According to PBE, Mo6PbSn (Pm-3, no. 200) has a density of states within about 0.2 eV of the Fermi level of 0.620 states/eV per atom.
According to PBEsol, LaAgSb2 (P4/nmm, no. 129) (-1.2% biaxial strain in the (100) plane) has an energy relative to the unstrained cell of 2.887 meV/atom and a mean in-plane stress, positive in tension of -1.464 GPa.
Experiment gives HfO2 (P21/c) a shear modulus of 109.2 GPa (powder, sonic resonance at room temperature). Experiment gives HfO2 (monoclinic, P21/c) a Young's modulus of 246 GPa (ceramic, 298 K). Experiment gives HfO2 (phase not stated) a Poisson's ratio of 0.2. At the SevenNet-l3i5 (machine-learned potential) level, cubic HfO2 shows a shear modulus (Hill average) of 111.1 GPa, a Young's modulus (Hill average) of 290.6 GPa, an elastic constant C11 of 542.7 GPa, an elastic constant C12 of 106.8 GPa, an elastic constant C44 of 68.21 GPa and a Poisson's ratio (Hill average) of 0.308.
According to PW91, a 2D sheet of SnSe (-1% biaxial strain in its plane) has an ionization energy of 4.29 eV.
Experimentally, TiO2 (rutile, P42/mnm) has a Debye temperature of 752 K (350 to 700 K, calorimetric, average from high-temperature heat capacity, heat capacity Debye fit). According to PET-MAD-S 1.6 (machine-learned potential), TiO2 (P3221) has an elastic Debye temperature of 324.3 K.
At the PBE level, Al2TaVO8 (P2, no. 3) shows a calculated band gap of 1.66 eV.
At the PET-MAD-S 1.6 (machine-learned potential) level, ordered InTe0.5S0.5 (Fmmm, no. 69) (+2% biaxial strain in the (100) plane) shows an energy relative to the unstrained cell of 2.774 meV/atom and a mean in-plane stress, positive in tension of 0.708 GPa.
Experiment gives TiAs (P63/mmc) a formation enthalpy of -149.7 kJ/mol. According to PBEsol, TiAs (Fm-3m, no. 225) has an energy of formation of -0.88 eV/atom.
According to PBE, YNbO4 (P2/c, no. 13) (started as P2/c) has a shortest distance from Nb to another atom of 1.866 Å.
According to EAM (force field), AuBe5-type ZrNi5 (+2.4% biaxial strain in the (111) plane, other dimensions held) has an energy relative to the unstrained cell of 14.91 meV/atom and a mean in-plane stress, positive in tension of 7.773 GPa.
According to PBEsol, Co2PtCu4 (R3m, no. 160) (-1.2% biaxial strain in the (0001) plane) has a strain normal to the (0001) plane of 0.889 %.
According to SevenNet-0 (machine-learned potential), W2TaN3 (P-6m2, no. 187) (remark: without LO-TO splitting) has a top optical phonon of 658 cm-1.